| Compound | Symmetry | System | measured | Theory | Remark | Highest-frequency Γ mode without LO–TO splitting [cm-1] |
|---|---|---|---|---|---|---|
| t-HfO2 | - | (110)-plane biaxial strain: -3% | unstrained HfO2 (P21/c): highest zone-centre phonon 773 cm⁻¹ (Raman scattering) | DFT-PBE | without LO-TO splitting | 688 |
| indium cadmium fluoride In2CdF4 | I4/mmm | - | - | CHGNet 0.3.0 (machine-learned potential) | without LO-TO splitting | 270 |
| aluminum nitride AlN | Fm-3m | - | AlN (F-43m): highest zone-centre phonon 646 cm⁻¹ (film, infrared spectroscopic ellipsometry) | WC | without LO-TO splitting | 470 |
| MgBrI | P3m1 | +0.8% axial strain in the [11-20] direction | - | PET-MAD-S 1.6+D3(BJ) (machine-learned potential) | without LO-TO splitting | 278 |
| cubic BN | - | (001)-plane biaxial strain: -1% | unstrained BN (zinc blende, F-43m): highest zone-centre phonon 1055 cm⁻¹ (UV Raman) | PBE+D4 | without LO-TO splitting | 1069 |
| hcp Rh | P63/mmc | - | - | PW91 | without LO-TO splitting | 247 |
| delafossite CuInO2 | R-3m | -2% biaxial strain in the (0001) plane | unstrained CuInO2 (3-layer polytype, R-3m): highest zone-centre phonon 678 cm⁻¹ (powder, Raman) | PET-OMat-S (machine-learned potential) | without LO-TO splitting | 634 |
| Ti2SiGe | C2/m | (001)-plane biaxial strain: +1.2% | - | PET-MAD-S 1.6 (machine-learned potential) | without LO-TO splitting | 365 |
| half-Heusler LiZnAs | F-43m | - | - | DFT-PBE | without LO-TO splitting | 316 |
| Al2NP | P-6m2 | - | - | PBE+D3(BJ) | without LO-TO splitting | 717 |
| yttrium scandium indium nitride YSc2InN4 | I4/mmm | - | - | PET-OMat-S (machine-learned potential) | without LO-TO splitting | 523 |
| InAlPAs | Pmm2 | +1% axial strain in the [001] direction | - | DFT-PBEsol | without LO-TO splitting | 397 |